At the BEEF-vdW level, Ni_Si in silicon monotelluride [R-3m] (1 in 14) shows a density of states within about 0.4 eV of the Fermi level of 0.298 states/eV per atom.
According to r²SCAN, Cl_P (site 2 of 2) in Y6P3TeSe2 [P-1] (1 in 9) has a density of states within about 0.4 eV of the Fermi level of 0.342 states/eV per atom.
At the optB88-vdW level, Pt3Co [R-3m] shows a net magnetic moment of 0.7 μB per atom. When Co0.25Pt0.75 (Pm-3m) is measured, the saturation moment per atom is 0.7 μB.
According to GGA-PBEsol, Sb_Pd in L12 SnPd3 (1 in 24) has a substitution energy of 1.3 eV.